DFT results

CdHgS2 [Pmn2_1] by GGA-PBE → crystal density 5.917 g/cm³, average nearest-neighbour interatomic distance 2.573 Å, unit cell dimension a 4.221 Å, b-axis lattice constant 7.291 Å, lattice constant c 6.878 Å, average S-site bond length (4 nearest neighbors) 2.581 Å
ZnTe by r2SCAN meta-GGA → crystal density 5.612 g/cm³, average nearest-neighbour interatomic distance 2.647 Å, unit cell dimension a 6.113 Å, average Zn-site bond length (4 nearest neighbors) 2.647 Å; vs experimental value: density 5.641 g/cm³ (sphalerite type, 298 K, X-ray diffraction), a = 6.088 Å
bcc Fe [Im-3m] by GGA-PBEsol → crystal density 8.554 g/cm³, average nearest-neighbour interatomic distance 2.415 Å, unit cell dimension a 2.788 Å, average Fe-site bond length (8 nearest neighbors) 2.415 Å; vs experimental value: density 7.87 g/cm³ (α), a = 2.866 Å (bcc, ferrite phase in carbon steel)
beta-NiAl by DFT-LDA → crystal density 6.257 g/cm³, average nearest-neighbour interatomic distance 2.453 Å, unit cell dimension a 2.833 Å, average Ni-site bond length (8 nearest neighbors) 2.453 Å; vs experimental value: density 5.86 g/cm³, a = 2.88 Å
Nd2PtO4 [Fmmm] by GGA-PBEsol → crystal density 9.156 g/cm³, average nearest-neighbour interatomic distance 2.030 Å, unit cell dimension a 5.457 Å, b-axis lattice constant 5.509 Å, lattice constant c 13.21 Å, average Pt-site bond length (4 nearest neighbors) 1.939 Å
GeSi3O8 [Pmm2] by GGA-PBEsol → crystal density 4.785 g/cm³, average nearest-neighbour interatomic distance 1.779 Å, unit cell dimension a 6.014 Å, b-axis lattice constant 6.017 Å, lattice constant c 5.464 Å
W2SeTe3 [P3m1] by PBE+D3(BJ) → crystal density 9.942 g/cm³, average nearest-neighbour interatomic distance 2.664 Å, unit cell dimension a 3.442 Å, lattice constant c 13.50 Å, average W-site bond length (6 nearest neighbors) 2.678 Å
HfRu2NbO8 [P2/m] by GGA-PBEsol → crystal density 7.413 g/cm³, average nearest-neighbour interatomic distance 1.989 Å, unit cell dimension a 4.644 Å, b-axis lattice constant 3.131 Å, lattice constant c 9.268 Å, angle between the a and c axes of the conventional cell 90.55 deg
B2NSb [Amm2] by r2SCAN+D3(BJ) → crystal density 3.851 g/cm³, average nearest-neighbour interatomic distance 1.722 Å, unit cell dimension a 6.703 Å, b-axis lattice constant 2.689 Å, lattice constant c 22.59 Å, average Sb-site bond length (3 nearest neighbors) 2.379 Å
Sc3AlN4 [Pmmm] by GGA-PBE → crystal density 4.168 g/cm³, average nearest-neighbour interatomic distance 2.176 Å, unit cell dimension a 3.119 Å, b-axis lattice constant 4.468 Å, lattice constant c 6.230 Å, average Al-site bond length (6 nearest neighbors) 2.168 Å
Sr2CuSbO6 [Fm-3m], +1% uniaxial strain along [001] by GGA-PBEsol → crystal density 6.188 g/cm³, average nearest-neighbour interatomic distance 2.118 Å, shortest bond length from Cu to its first coordination sphere 1.940 Å, longest Cu–neighbour distance in the first coordination sphere 2.000 Å, mean transverse strain ε_trans -0.406 %
InGaTe3 [Cc] by GGA-PBE → crystal density 5.334 g/cm³, average nearest-neighbour interatomic distance 2.692 Å, unit cell dimension a 13.29 Å, b-axis lattice constant 7.633 Å, lattice constant c 8.274 Å, angle between the a and c axes of the conventional cell 122.6 deg
Sn2C5Si [P3m1] by r2SCAN meta-GGA → crystal density 5.461 g/cm³, average nearest-neighbour interatomic distance 1.780 Å, unit cell dimension a 3.240 Å, lattice constant c 10.89 Å, average C-site bond length (4 nearest neighbors) 1.923 Å
Sc2AlGaN4 [P-1], P-1 order with 80% unlike pairs by GGA-PBE → crystal density 4.828 g/cm³, average nearest-neighbour interatomic distance 2.122 Å, unit cell dimension a 5.341 Å, b-axis lattice constant 6.171 Å, lattice constant c 6.183 Å
TiO2-II by GGA-PBE → crystal density 4.208 g/cm³, average nearest-neighbour interatomic distance 1.882 Å, unit cell dimension a 4.585 Å, b-axis lattice constant 5.574 Å, lattice constant c 4.933 Å; vs experimental value: density 4.39 g/cm³ (srilankite), a = 4.531, b = 5.501, c = 4.906 Å (powder, on the paper's own axes)
TiWCS [P-6m2] by GGA-PBEsol → crystal density 9.283 g/cm³, average nearest-neighbour interatomic distance 2.226 Å, unit cell dimension a 3.168 Å, lattice constant c 11.36 Å, average C-site bond length (6 nearest neighbors) 2.124 Å
Cu3AgBr4 [P-43m], +1% biaxial strain in the (001) plane by GGA-PBE → crystal density 5.012 g/cm³, average nearest-neighbour interatomic distance 2.529 Å, shortest bond length from Ag to its first coordination sphere 2.709 Å, longest Ag–neighbour distance in the first coordination sphere 2.709 Å, ε_⊥ (normal to the (001) plane) -1.553 %
In2GaNSb2 [P3m1] by GGA-PBE → crystal density 5.715 g/cm³, average nearest-neighbour interatomic distance 2.448 Å, unit cell dimension a 4.195 Å, lattice constant c 10.62 Å, average N-site bond length (4 nearest neighbors) 2.393 Å
Si2GeO6 [C222], at 20 GPa by GGA-PBEsol → crystal density 4.227 g/cm³, average nearest-neighbour interatomic distance 1.620 Å, shortest bond length from O to its first coordination sphere 1.587 Å, longest O–neighbour distance in the first coordination sphere 1.765 Å, volumetric strain -33.00 %
HfC [P63mc], started as P63mc (form 2) by GGA-PBE → crystal density 9.958 g/cm³, average nearest-neighbour interatomic distance 2.169 Å, unit cell dimension a 3.614 Å, lattice constant c 16.85 Å, shortest Hf nearest-neighbor distance 2.142 Å; vs experimental value: HfC (cubic, Fm-3m): density 12.3 g/cm³ (293 K)
double perovskite Cs2CuBiCl6 by GGA-PBEsol → crystal density 4.480 g/cm³, average nearest-neighbour interatomic distance 2.730 Å, unit cell dimension a 10.37 Å, average Bi-site bond length (6 nearest neighbors) 2.718 Å
Fe2RuCd [Fm-3m] by GGA-PBEsol → crystal density 9.707 g/cm³, average nearest-neighbour interatomic distance 2.624 Å, unit cell dimension a 6.060 Å, average Cd-site bond length (8 nearest neighbors) 2.624 Å
ReCoNiAl [P4mm] by GGA-PBEsol → crystal density 11.56 g/cm³, average nearest-neighbour interatomic distance 2.488 Å, unit cell dimension a 2.658 Å, lattice constant c 6.723 Å, average Re-site bond length (14 nearest neighbors) 2.709 Å
CoCuAl2 [P4/mmm] by GGA-PBE → crystal density 5.859 g/cm³, average nearest-neighbour interatomic distance 2.505 Å, unit cell dimension a 2.887 Å, lattice constant c 6.001 Å, average Co-site bond length (8 nearest neighbors) 2.475 Å